formula, space group, case, theory, remark, result, measured
Nb2Zr2N3, I4/mmm, -, AM05, -, V/N 12.6 A^3/atom, -
ordered Ga0.25Al0.75N, Cm, (001)-plane biaxial strain: -1.5%, PBE, -, orientationally averaged effective hole mass (harmonic average) 0.681 m_e, -
ordered W0.5Mo0.5S2, -, "ultrathin sheet, +3% in-plane uniaxial strain perpendicular to the shortest lattice vector", GFN1-xTB (tight binding), -, "computed direct gap E_g,dir 1.587 eV", -
half-Heusler TiNiGe, -, -, PBEsol, -, single-crystal elastic constant C44 99.92 GPa; Poisson's ratio from the Hill-averaged bulk and shear moduli 0.262; longitudinal acoustic velocity (polycrystalline average) 6.421 km/s; S-wave velocity of the polycrystalline material 3.644 km/s; Debye temperature derived from elastic moduli 493.9 K, -
CuAlSSe, R3m, -, LDA, -, D_calc 4.361 g cm⁻³; average nearest-neighbour interatomic distance 2.250 Å; lattice parameter along the a axis 3.800 Å; c 18.41 Å; avg. NN distance at the Cu site (4 neighbors) 2.300 Å, -
Cd5SnO6, -, ultrathin sheet, r2SCAN, -, electron effective mass m* 0.76 m_e, -
In3AlN4, Pm, -, PBEsol, -, electron effective mass m* 0.07 m_e, -
ZnO (zinc monoxide), -, -, PBE, -, compression modulus 129 GPa, bulk modulus = 144 GPa
ordered W0.5Mo0.5O3, Cmm2, -, PBE, -, computed energy band gap 1.16 eV, -
Au3Ag2In2Sb3, Pm, -, r2SCAN, -, formation enthalpy 0.02 eV/atom, -
BaMnPAs, I4/mmm, "+1.6% biaxial strain in (110), no Poisson relaxation", PBEsol, -, average nearest-neighbour interatomic distance 2.706 Å; shortest Ba–neighbor distance in the first coordination shell 3.345 Å; d_max from Ba to its first coordination shell 3.949 Å, -
Pb2TiSnO6, I4mm, +1% biaxial strain in the (001) plane, PBE, -, lattice strain perpendicular to the (001) planes -2.021 %, -
TiW2Ta2, Cm, "uniaxially strained by -3.6% along [001], zero transverse strain", optB88-vdW, -, computed energy band gap 0.00 eV, -
IrCu2, P-3m1, "-4.5% biaxial strain in (0001), no Poisson relaxation", SCAN, -, DOS near E_F (about ±0.2 eV) 0.537 states/eV per atom, -
TiMo, Cmmm, uniaxial strain ε = -0.5% along [010], EAM (force field), doubtful: it relaxed to a cell whose proportions differ from the given one's by over 8%; without LO-TO splitting, highest phonon wavenumber at q = 0 (without LO–TO splitting) 294 1/cm, -
ZrSeTe, -, "ultrathin sheet, both in-plane lattice constants changed by -3%", r2SCAN, -, DOS near E_F (about ±0.2 eV) 0.213 states/eV per atom; E(ε) − E(0) 19.31 meV per atom; mean normal membrane stress (tension positive) -2.230 N/m, -
Ga4TeSe2S, P3m1, "ordering with P3m1 symmetry, 12% of pairs unlike", r2SCAN, doubtful: it includes the strain energy of another functional's geometry, configurational energy relative to the ordered P3m1 structure containing 25% unlike pairs -0.153 meV per atom, -
Ni3Cu3InSn, Pmm2, -, PBEsol, -, computed energy band gap 0.00 eV, -
GeSe (germanium(II) selenide), -, "ultrathin sheet, both in-plane lattice constants changed by +1.5%", PET-OMat-S (machine-learned potential), without LO-TO splitting, highest phonon wavenumber at q = 0 (without LO–TO splitting) 235 1/cm, -
Al4N3P, Pm, (001)-plane biaxial strain: +1%, PET-MAD-S 1.6 (machine-learned potential), -, V/N 12.7 A^3/atom, -
InGa4AlP6, R3, -, RPBE, -, electron effective mass m* 0.17 m_e, -
zinc-blende cadmium(II) sulfide, F-43m, (111)-plane biaxial strain: -3%, PBE, doubtful, mean electronic dielectric constant ε_∞ 6.363; static refractive index n(0) averaged over directions 2.523, "unstrained CdS (hawleyite, F-43m): refractive index = 2.5 (at 589 nm); unstrained CdS (zincblende, F-43m): electronic permittivity = 5.27"
PtCoNi6, P4/mmm, -, PBEsol, -, magnetization M 0.72 Bohr magnetons per atom, -
fluorite-type tin(IV) oxide, Fm-3m, -, LAK, -, V/N 11.1 A^3/atom, SnO2 (P42/mnm): volume = 11.92 Å³/atom (diffraction)